Calculated properties

At the HSE06 level, GeSi3 [P-4m2] shows a calculated energy band gap of 0.9 eV. According to revPBE, WTiC2 [Pmm2] has a calculated energy band gap of 0.0 eV. According to r2SCAN, NbTiHfN3 [I4mm] has a calculated energy band gap of 0.0 eV. At the PBE level, ordered Cd0.5Zn0.5S0.5Se0.5 [R3m] shows a calculated energy band gap of 1.2 eV. In experiments on Cd0.5Zn0.5S0.5Se0.5 (wurtzite, P63mc), the band gap is 2.45 eV (film, 300 K, optical transmission). At the HSE06@PBE level, B2AsSb [P-4m2] (biaxial ε∥ = +2.4%, (001) plane) shows a calculated energy band gap of 1.0 eV. According to HSE06@PBE, K2BrF [P4/mmm] has a calculated energy band gap of 6.1 eV. At the PBE level, GaIn2P3 [P3m1] shows a calculated energy band gap of 0.4 eV. At the PBEsol level, rutile GeO2 shows a calculated energy band gap of 1.6 eV. In the lab, it shows a band gap of 4.68 eV (rutile, 10 K, optical absorption). At the HSE06@PBE level, BAl2P3 [P3m1] shows a calculated energy band gap of 1.7 eV. At the HSEsol level, cubic CeO2 (biaxial ε∥ = -1.5%, (001) plane) shows a calculated energy band gap of 3.6 eV. In the lab, unstrained CeO2 (Fm-3m) shows a band gap of 3.2 eV (approximate value). According to r2SCAN, ordered Mg0.5Zn0.5Se [R-3m] (shear strain of +3.38% between the [11-20] and [0001] directions) has a calculated energy band gap of 0.8 eV. At the r2SCAN level, CaF2-type Al2Pt (ε_biax = +4.5% in the (110) plane, all other strains zero) shows a calculated energy band gap of 0.0 eV. When unstrained Al2Pt (Fm-3m) is measured, the band gap is 0 eV (a metal, no gap).